Calculated properties

monoclinic Hg3SbI3 (Pm, #6) by HSE => volume per atom 42.1 Å³/atom
CuTl3Sb2Te2 (P-4m2) by PET-OMAD-S (machine-learned potential) => volume per atom 33.7 Å³/atom
brownmillerite barium indate by HSE => formation enthalpy -2.11 eV atom⁻¹
rhombohedral InGa4P5 (R3m, #160) by GGA-PBEsol (remark: doubtful: two programs disagree under PBEsol) => formation enthalpy -0.35 eV atom⁻¹
Sr3Y4O9 (R3) by r²SCAN (remark: doubtful) => reciprocal of the direction-averaged inverse hole effective mass 1.854 mₑ
orthorhombic NiIr3Co4 (C222, #21) by HSE (remark: doubtful: the cell isn't fully relaxed) => formation enthalpy -0.09 eV atom⁻¹
monoclinic TeSe3O12 (P2, #3) by r²SCAN => reciprocal of the direction-averaged inverse hole effective mass 2.185 mₑ, maximum phonon frequency at Γ (simulation cell) 780.3 cm⁻¹, alloy formation enthalpy from the Pnna parent compounds TeO3 and SeO3 9.475 meV atom⁻¹
AgGaSTe (I212121) by r2SCAN+D3(BJ)-ATM => me* 0.14 mₑ
CdZn4Se2Te3 (R3m), -1% uniaxial strain along [1-100] by HISS+SOC => calculated energy gap 1.13 eV
tetragonal MnFeIn2 (P4/mmm, #123) by r²SCAN => volume per atom 17.4 Å³/atom
trigonal GaAl3N2P2 (P3m1, #156) by GGA-PBEsol (remark: without LO-TO splitting) => highest phonon wavenumber at q = 0 (without LO–TO splitting) 684 cm⁻¹
rhombohedral LaPdAg2 (R3m, #160) by r²SCAN (remark: without LO-TO splitting) => highest phonon wavenumber at q = 0 (without LO–TO splitting) 168 cm⁻¹
hexagonal LiICl2 (P63/mmc, #194) by HSE => calculated smallest valence-to-conduction band gap at the same k-point 1.925 eV, reciprocal of the direction-averaged inverse hole effective mass 0.926 mₑ
Heusler HfCo2Ga, -1% [111] uniaxial strain by AM05 => volume per atom 13.0 Å³/atom
orthorhombic TaW4Ti (Cmm2, #35) by HSE => calculated energy gap 0.00 eV
Mo2RuAl9 (P312) by GGA-PBEsol (remark: without LO-TO splitting) => highest phonon wavenumber at q = 0 (without LO–TO splitting) 380 cm⁻¹
rhombohedral Li2MoBr6 (R-3, #148) by GGA-PBEsol => electronic density of states near the Fermi level (within about 0.2 eV) 0.569 states/eV per atom, spin polarisation of the electronic states near the Fermi level 100 %, highest spin moment of any atom 2.012 μB
tetragonal BeZnS2 (P-4m2, #115) by optB88-vdW => C13 62.61 GPa, C33 128.7 GPa, C44 58.77 GPa, Hill-averaged Poisson ratio 0.267, longitudinal wave velocity of the polycrystalline aggregate 6.531 km/s, transverse wave speed cT in a polycrystalline solid 3.682 km/s
orthorhombic Al2AsSbO8 (Cmmm, #65) by MN12-SX => calculated smallest valence-to-conduction band gap at the same k-point 4.302 eV
ZnO (F-43m), +1.5% uniaxial strain along [001] by PET-OMat-S (machine-learned potential) => volume per atom 12.4 Å³/atom; vs experiment: unstrained ZnO (P63mc): volume = 11.90 Å³/atom (293 K, diffraction)
Ta2WRu2 (I4mm) by PET-OMat-S (machine-learned potential) => lowest zone-center optical phonon frequency (negative if imaginary) 70.10 cm⁻¹
orthorhombic WPt3 (Pmmm, #47) by GGA-PBEsol => volume per atom 15.0 Å³/atom
hexagonal Ni3Au2Bi (P-6m2, #187) by HSE => bulk modulus B 127 GPa
orthorhombic OsAsSb (Pmn21, #31) by GGA-PBEsol (remark: doubtful) => mean clamped-ion dielectric constant 21.24, average lattice thermal conductivity at 300 K 23.50 W/m-K, average lattice thermal conductivity of the isotopically pure crystal at 300 K 23.91 W/m-K, direction-averaged n(0) 4.609
1T-hafnium disulfide (P-3m1, #164), +0.75% [11-20] uniaxial strain by HSE06+D3(BJ) => calculated smallest valence-to-conduction band gap at the same k-point 2.802 eV
cubic KMgRhH6 (F-43m, #216) by GGA-PBEsol => lowest zone-center optical phonon frequency (negative if imaginary) 56.92 cm⁻¹, mean clamped-ion dielectric constant 4.523, direction-averaged n(0) 2.127, Δn (ne − no) 0.000
hexagonal Ti6PdSn2 (P-62m, #189) by r2SCAN+SOC => volume per atom 18.0 Å³/atom
trigonal TaTiSiC3 (P3m1, #156) by MACE-MPA-0 (machine-learned potential) => formation enthalpy -0.10 eV atom⁻¹
Ba2ZrTiS6 (Fm-3m) by HSE (remark: doubtful: it includes the strain energy of another functional's geometry) => formation enthalpy -1.88 eV atom⁻¹
trigonal TePI (P3m1, #156) by PET-OMat-S+D3(BJ) (machine-learned potential) => maximum phonon frequency at Γ (simulation cell) 322.2 cm⁻¹
monoclinic KMgCuSe2 (P2/c, #13), 4 GPa by DSH => calculated energy gap 3.96 eV
HgPb2I2Cl2 (Cm) by GGA-PBEsol => me* 0.24 mₑ